DFT results

| Formula | Symmetry | Case | Theory | Remark | Atomic volume [Å^3/atom] | measured |
|---|---|---|---|---|---|---|
| Nb2C (diniobium carbide) | P-3m1 | - | rev-vdW-DF2 | - | 14.0 | - |
| Hf1 Se4 Te1 | P2/m | - | rVV10 | - | 27.5 | - |
| C6H10Se6 | C2 | at 6 GPa | r2SCAN+D3(BJ) | - | 11.3 | - |
| Ag1 Co3 Rh1 | R3m | - | MACE-MPA-0 (machine-learned potential) | - | 13.3 | - |
| Cu1 Ni3 | I4/mmm | - | PBEsol | - | 10.6 | - |
| C4H3Cl2NS | P21/c | - | r2SCAN+D3(BJ) | - | 14.3 | volume 15.05 Å³/atom (293 K, diffraction) |
| gamma-nickel orthosilicate | - | -0.5% uniaxial strain along [111] | PET-OMat-S (machine-learned potential) | - | 9.5 | unstrained Ni2SiO4 (Fd-3m): volume 9.30 Å³/atom (296 K, diffraction) |
| Sb2Se2Te | R-3m | -2% uniaxial strain along [11-20] | rVV10 | - | 29.8 | unstrained Sb2Se2Te (R3m): volume 28.79 Å³/atom (diffraction) |
| Co3 Ir1 Ru1 | R3m | - | r2SCAN | doubtful | 12.6 | - |
| FeSi2 (iron disilicide) | Cmce | +3% biaxial strain in the (100) plane | PET-MAD-S 1.6 (machine-learned potential) | - | 12.7 | unstrained FeSi2 (Cmce): volume 12.54 Å³/atom (diffraction) |
| Ca2 Cl3 Cs2 F1 H2 | Cmme | - | PBEsol | - | 24.9 | - |
| Ga3 Ni2 Y2 | C2/m | - | r2SCAN | - | 17.5 | - |
| B1 scandium phosphide | - | - | HSE12s | - | 18.8 | volume 18.74 Å³/atom (diffraction) |
| NaCl-type gallium arsenide | - | - | SG4 | - | 18.5 | GaAs (F-43m): volume 22.59 Å³/atom (diffraction) |
| WSi | P213 | - | r2SCAN | - | 14.4 | - |
| Be2 Cd1 Hg1 Se4 | I-42m | - | PBEsol | - | 22.2 | - |
| Cs2TaOBr5 | I4mm | - | r2SCAN | - | 34.9 | - |
| Ge2 Si3 Sn2 | R3m | -1.6% biaxial strain in the (0001) plane | GFN1-xTB (tight binding) | - | 25.0 | - |
| Y8Pd | P-62m | - | PBEsol | - | 28.7 | - |
| Al2 As1 In1 N1 P1 | Pm | - | r2SCAN | - | 19.4 | - |
| Ag4 Cu1 Pd5 | P4/mmm | - | PBEsol | - | 15.0 | - |
| Bi2 Cd1 K1 Mg1 Na1 | Pmm2 | - | HSE06 | - | 31.9 | - |
| As1 Nb9 O25 | P4/n | +1.5% uniaxial strain along [110] | HSE06 | - | 13.5 | - |
| PbHgS2 | R-3m | at 1.5 GPa | PBEsol | - | 22.4 | - |